DFT results

Experimentally, TaTe2 (C2/m) has a volume of 26.32 Å³/atom (diffraction).
Task: estimate the optB88-vdW result for 1T-TaTe₂ (P3̄m1).
Answer: volume per atom 27.8 A^3/atom

Task: estimate the r²SCAN result for PbSiGe2 (Pmm2) (-1.5% biaxial strain in the (001) plane).
Answer: volume per atom 25.7 A^3/atom

Task: estimate the HSE12s result for VTa₂NiSi₄ (Pmm2) (at 3 GPa).
Answer: volume per atom 13.7 A^3/atom

Task: estimate the r2SCAN+rVV10 result for TaCoNi₂ (P4/mmm).
Answer: volume per atom 11.8 A^3/atom

Q: What does GGA-PBEsol give for ordered GaSb₀.₅As₀.₅ (Pmn2₁)?
A: The volume per atom is 25.5 A^3/atom.

Task: estimate the PET-OMat-S (machine-learned potential) result for CoZrNi₂Si₄ (Pmm2) (remark: doubtful: it relaxed to a cell whose proportions differ from the given one's by over 8%).
Answer: volume per atom 13.1 A^3/atom

Q: What does r²SCAN give for SrSbAsO₆ (P3̄1m)?
A: The volume per atom is 13.6 A^3/atom.

Task: estimate the r²SCAN result for Pd₇Ni₂Sn₂Sb (P3̄m1) (at 12 GPa).
Answer: volume per atom 14.6 A^3/atom

Q: What does PET-OMat-S (machine-learned potential) give for Zr₅MnRh₄ (P4/mmm)?
A: The volume per atom is 17.5 A^3/atom.

Task: estimate the GGA-PBEsol result for Sc₈Ru₆CoRh (Cmmm) (+1.5% uniaxial strain along [010]).
Answer: volume per atom 15.9 A^3/atom

Task: estimate the GGA-PBEsol result for Ti₂WAl₂ (C2/m) (-2.4% biaxial strain in the (001) plane).
Answer: volume per atom 15.2 A^3/atom

Task: estimate the MACE-MPA-0 (machine-learned potential) result for CdNi5 (P-62m).
Answer: volume per atom 12.5 A^3/atom